First-principles data

## zinc blende BP [No. 216]
PBE results
V/N: 11.8 Å³/atom
observed: volume = 11.77 Å³/atom (diffraction)

## O3-LiCoO2, at 1.5 gigapascals
PBE+U results
V/N: 8.2 Å³/atom
observed: LiCoO2 (R-3m) at ambient pressure: volume = 8.06 Å³/atom (diffraction)

## WMoSi [F-43m]
r2SCAN results
V/N: 17.6 Å³/atom

## cubic Ti3CdC [No. 221]
PBE results
V/N: 15.2 Å³/atom

## trigonal CaCd2Sb2 [No. 164]
TPSS results
V/N: 29.0 Å³/atom
observed: volume = 28.44 Å³/atom (diffraction)

## NbMoHfC [P-6m2]
r2SCAN results
V/N: 15.5 Å³/atom

## tetragonal TiCd [No. 129], +3% (001) biaxial strain
rev-vdW-DF2 results
V/N: 19.1 Å³/atom
observed: unstrained TiCd (P4/nmm): volume = 18.88 Å³/atom (diffraction)

## rock-salt LiBr [Fm-3m]
LDA results
V/N: 18.7 Å³/atom
observed: volume = 20.81 Å³/atom (diffraction)

## tetragonal Pb2MgSe2Te [No. 139]
LDA results
V/N: 26.6 Å³/atom

## trigonal PdNiSn2 [No. 164]
optB86b-vdW results
V/N: 18.6 Å³/atom

## rhombohedral ScRh [No. 166]
PET-OMAD-S (machine-learned potential) results
V/N: 16.1 Å³/atom
observed: ScRh (Pm-3m): volume = 16.45 Å³/atom (diffraction)

## trigonal Hf2TaC2N [No. 164]
r2SCAN results
V/N: 11.7 Å³/atom

## hexagonal CsVBr3 [No. 194]
PBEsol results
V/N: 30.7 Å³/atom
observed: volume = 31.36 Å³/atom (diffraction)

## wurtzite ZnS [P63mc]
LDA results
V/N: 18.7 Å³/atom
observed: volume = 19.81 Å³/atom (diffraction)

## L11 PtCu [R-3m], at 6 GPa
PBEsol results
V/N: 13.1 Å³/atom

## tetragonal MgF2, at 6 gigapascals
PBE results
V/N: 10.7 Å³/atom
observed: MgF2 (P42/mnm) at ambient pressure: volume = 10.88 Å³/atom (diffraction)

## tetragonal Li2GeN2 [No. 139]
r2SCAN results
V/N: 14.5 Å³/atom

## purple plague (AuAl2), -1% (001) biaxial strain
r2SCAN results
V/N: 18.0 Å³/atom
observed: unstrained AuAl2 (Fm-3m): volume = 18.00 Å³/atom (diffraction)

## hexagonal MgB2, at 10 gigapascals
PET-OMat-S (machine-learned potential) results
V/N: 9.1 Å³/atom
observed: MgB2 (P6/mmm) at ambient pressure: volume = 9.68 Å³/atom (diffraction)

## Sr3MgO4 [Pm-3m]
r2SCAN results
V/N: 15.8 Å³/atom

## Mo2CoNi [Pmmm]
SevenNet-0 (machine-learned potential) results
V/N: 13.2 Å³/atom

## tetragonal Nb2W2CN [No. 99]
PET-MAD-S 1.6 (machine-learned potential) results
V/N: 12.8 Å³/atom

## B11 TiAg [No. 129], -1.5% (001) biaxial strain
revPBE results
V/N: 17.8 Å³/atom
observed: unstrained TiAg (P4/mmm): volume = 17.17 Å³/atom (diffraction)

## antiperovskite Sc3InC [Pm-3m]
LDA results
V/N: 17.7 Å³/atom